CdSnBi$_2$ (Fm$\bar{3}$m), at p = 6 GPa
functional: DFT (LDA)
mean atomic volume: 24.7 Å³ per atom

CuNbO3 (P21/c), +1% biaxial strain in the (001) plane
functional: DFT-PBEsol
mean atomic volume: 11.0 Å³ per atom
measured: unstrained CuNbO3 (C2/m): volume = 13.54 Å³/atom (diffraction)

LiPt$_4$PdSb (P4/mmm)
functional: optB86b-vdW
mean atomic volume: 16.6 Å³ per atom

YO$_2$ (I4$_1$/amd)
functional: MACE-MPA-0 (machine-learned potential)
mean atomic volume: 18.6 Å³ per atom
measured: YO2 (P21/c): volume = 17.16 Å³/atom (diffraction)

K$_4$TlInCl$_6$ (C2/m), (010) plane strained biaxially by +1.5%
functional: DFT-PBEsol
mean atomic volume: 31.3 Å³ per atom

In$_2$GaAs$_3$ (P$\bar{4}$m2)
functional: DFT-r2SCAN
mean atomic volume: 26.5 Å³ per atom

Co$_2$Ni$_3$Pt$_5$Cu$_6$ (P1), P1-ordered, unlike-pair fraction 62%
functional: EAM (force field)
mean atomic volume: 12.2 Å³ per atom

ScSb$_3$Se$_4$TeS (Pm), at p = 3 GPa
functional: HSE06+D3
mean atomic volume: 25.1 Å³ per atom